Computed values

crystal  space group  system  method  remark  result  expt.
BiAlK  P2_1/c  -  r2SCAN  -  formation energy -0.27 eV/atom  -
MoZrO4  I4_1/amd  -  r2SCAN+DMFT on the frontier bands at 600 K, paramagnetic  -  Eg (paramagnetic, frontier-band DMFT) 2.8 eV; long-lived μ_loc (DMFT, frontier bands) 2 μ_B  -
V2LaBaO6  P4/mmm  -  r2SCAN  the magnetic order is undecided  net magnetic moment μ 0.00 Bohr magnetons per atom  -
A15 Nb3Si  -  spin-paired calculation  r2SCAN  -  ρ 7.69 g/cm³; energy of cohesion 6.40 eV/atom; total density of states (TDOS) at EF 1.301 per eV per atom  Nb3Si (Ti3P type, P42/n): density = 7.53 g/cm³
Fe5N  P-6m2  -  r2SCAN  -  highest magnetic moment on any atom 3.06 μ_B; saturation magnetisation μ_0M_s 0.00 T; magnitude of the spin polarisation P at the Fermi energy 0.00 %; lowest energy among non-FM spin configurations, referenced to FM -19 meV per magnetic atom  -
LaV2Cu2  I4/mmm  -  r2SCAN  -  ρ 6.22 g/cm³; signed distance to the hull of all other phases (positive above) 275 meV atom⁻¹; energy of cohesion 4.05 eV/atom; total density of states (TDOS) at EF 0.54 per eV per atom  -
SnTeS4  P2/m  -  the RPA on formation and cohesion (on r2SCAN's orbitals)  from white Sn  RPA energy of formation ΔEf -0.18 eV/atom  -
TaO2  P21/c  -  r2SCAN+rVV10  -  theoretical band gap Eg 0.26 eV  TaO2 (P42/mnm): band gap = 0.3 eV (film, spectroscopic ellipsometry)
Pt2CoFe6  I4/mmm  u: 6.2, double counting: fixed, bands: r2scan, kelvin: 600  r2SCAN+DMFT at 600 K with U = 6.2 eV and a fixed double counting  -  magnetic-ion share of the DMFT DOS at the gap edge where that share is smaller (0 if gapless or if a wide band sets the gap) 0.00 %  -
Sc5C3As  Pnnm  -  r2SCAN  -  formation energy -0.84 eV/atom  -
MnCoYF7  P2_12_12_1  -  r2SCAN+U  -  mean atomic volume 12.5 A^3/atom  -
AlVTi2  Fm-3m  spin-paired calculation  r2SCAN  -  bulk modulus 137 GPa  -